First-principles data

With DFT-HSE06, we obtain for Rb3K3TeS2Se3 (space group R3) (-1.5% uniaxial strain along [1-100]) a strain averaged over the two transverse directions of 0.460 %.
Calculations on K2VCl3F (space group Immm) with DFT-PBEsol (remark: not the ground state) yield a θD^el of 275.5 K.
With WC, we obtain for ordered SnS0.25Se0.5Te0.25 (space group C2/m) a calculated band-gap energy of 0.00 eV.
With r2SCAN+rVV10+SOC, we obtain for ordered Ba2AsCl0.5Br0.5 (space group P2/m) an atomic volume of 37.0 Å³ per atom.
Calculations on rhombohedral graphite (C) (space group R-3m) with rev-vdW-DF2 yield a calculated band-gap energy of 0.00 eV. As measured, C (diamond) has a band gap of 5.5 eV (indirect, CVD diamond, EELS).
Calculations on Pt2Si (space group Fm-3m) with DFT (LDA) yield an E_f of -0.73 eV per atom. In the lab, Pt2Si (I4/mmm) shows a formation enthalpy of -213 kJ/mol (298 K).
With DFT-HSE06, we obtain for K5AuCl4 (space group C2/m) a calculated Eg (direct) of 3.948 eV.
With DFT-r2SCAN, we obtain for BaGa (space group R-3m) (-3% uniaxial strain along [11-20]) a lowest zone-center optical phonon frequency (negative if imaginary) of 39.45 1/cm.
Calculations on HgGeF6 (space group R-3) with DFT-r2SCAN yield an E_f of -2.28 eV per atom.
With DFT-PBEsol, we obtain for CdIn2O4 (space group P-42m) an atomic volume of 17.4 Å³ per atom. Experiment gives CdIn2O4 (Fd-3m) a volume of 13.75 Å³/atom (diffraction).
Calculations on CaHfCu4Al2 (space group P-6m2) with rVV10 yield a calculated band-gap energy of 0.00 eV.
With DFT-r2SCAN, we obtain for HfZrNiS4 (space group Cm) (remark: without LO-TO splitting) a top zone-centre optical mode of 377 1/cm.